Calculations on Rb₂UTaO₆ (Fm3̄m, No. 225) with DFT-HSE06 yield a theoretical energy gap of 3.81 eV.
With DFT-HSE06, we obtain for NiAl₂S₄ (P4₁22, No. 91) a theoretical energy gap of 2.68 eV.
With DFT-HSE06, we obtain for AgVO₃ (P2₁/m, No. 11) a theoretical energy gap of 2.55 eV.
With DFT-HSE06, we obtain for Li₂Ag₃NpS₆ (C2/m, No. 12) a theoretical energy gap of 0.00 eV.
Calculations on SrFeO₃ (P2₁/m, No. 11) with DFT-HSE06 yield a theoretical energy gap of 1.52 eV. In the lab, SrFeO3 (Pm-3m) shows a band gap of 0.0 eV (film, ellipsometry).
Calculations on C₈H₃Cl₂CuNO₄ (P2₁/c, No. 14) with DFT-HSE06 yield a theoretical energy gap of 1.94 eV.
With DFT-HSE06, we obtain for C11H17N5S2 (P-1) a theoretical energy gap of 3.12 eV.
Calculations on βI-Li₂CoSiO₄ with DFT-HSE06 yield a theoretical energy gap of 5.03 eV.
Calculations on Y₆Au₂Se₃S (C2/m, No. 12) with DFT-HSE06 yield a theoretical energy gap of 0.00 eV.
With DFT-HSE06, we obtain for W₃MoTe₄Se₄ (P3m1, No. 156) a theoretical energy gap of 0.58 eV.
Calculations on CaZrGe2O7 (C2) with GW (G0W0@r2SCAN) yield a theoretical energy gap of 6.83 eV.
Calculations on C₁₄H₁₄AgN₅O₃ (P2/c, No. 13) with DFT-HSE06 yield a theoretical energy gap of 2.97 eV.
With DFT-r2SCAN, we obtain for Sr₄PtAg₃ (Pmm2, No. 25) a theoretical energy gap of 0.00 eV.
Calculations on K3H2Cl (P-3m1) with DFT-HSE06 yield a theoretical energy gap of 4.85 eV.
Calculations on CuZn₂SbSe₄ (I4̄2m, No. 121) with DFT-HSE06 yield a theoretical energy gap of 0.96 eV.
Calculations on Bi₂NiGaO₆ (R3, No. 146) with r2SCAN+U yield a theoretical energy gap of 0.39 eV.